Simulation summary

[HSE06] tellurantimony (Sb2Te3), on the r2SCAN+rVV10 structure: computed energy gap = 0.42 eV; vs observed: band gap 0.28 eV
[PBE0] Cu2ZnSiS4 (space group Pmn21), on the r2SCAN structure: computed energy gap = 3.37 eV; vs observed: band gap 3.04 eV (orthorhombic, wurtzite-derived)
[HSE06] orthorhombic ZnSeO3 (space group Pbca): computed energy gap = 5.75 eV
[r2SCAN+rVV10] triclinic MnCu6La4S10 (space group P-1): computed energy gap = 1.71 eV